Within LDA, Al2SeSBr2 [P-1] (remark: doubtful: it relaxed to a cell whose proportions differ from the given one's by over 8%) is found to have a volume of 25 Å³ per atom.
ordered Hf0.5Zr0.5O2 [I41/a] was studied in PET-MAD-S 1.6 (machine-learned potential), where its volume equals 11 Å³ per atom.
CsKZnSiTe4 [I222] was studied in N12, where its volume equals 34 Å³ per atom.
Within PET-OMat-S (machine-learned potential), In [I4/mmm] is found to have a volume of 27 Å³ per atom. In the lab, it shows a volume of 25.49 Å³/atom (diffraction).
Within HSE03, Cu2CdSnSe3S [Cm] is found to have a volume of 24 Å³ per atom.
Within optPBE-vdW, Pt2B [Pnnm] is found to have a volume of 14 Å³ per atom.
Within PBEsol, CaGaAlSe2S2 [P21] is found to have a volume of 24 Å³ per atom.
Within HSE06, HgZnSeS [Cc] is found to have a volume of 24 Å³ per atom.
Within r²SCAN, CsKSb2SSe3 [P1] (-0.75% biaxial strain in the (001) plane) is found to have a volume of 37 Å³ per atom.
Within PET-MAD-S 1.6 (machine-learned potential), RaBaSe2 [R-3m] is found to have a volume of 38 Å³ per atom.
D022 TaNi3 [I4/mmm] was studied in OFR2, where its volume equals 12 Å³ per atom. When it is measured, the volume is 12.26 Å³/atom (diffraction).
AlInGaBAs4 [Pm] (at 6 GPa) was studied in HSE06, where its volume equals 20 Å³ per atom.
Cd2YSbO6 [R3] was studied in r²SCAN, where its volume equals 13 Å³ per atom.
CsCl-type VRu (+4.5% uniaxial strain along [111]) was studied in LDA, where its volume equals 13 Å³ per atom. Measurements on unstrained VRu (Pm-3m) find a volume of 13.50 Å³/atom (diffraction).
Within r²SCAN, RbSbO2 [C2/c] is found to have a volume of 21 Å³ per atom.
Within MACE-MPA-0 (machine-learned potential), the zirconium telluride Zr3Te [P4/mmm] is found to have a volume of 25 Å³ per atom.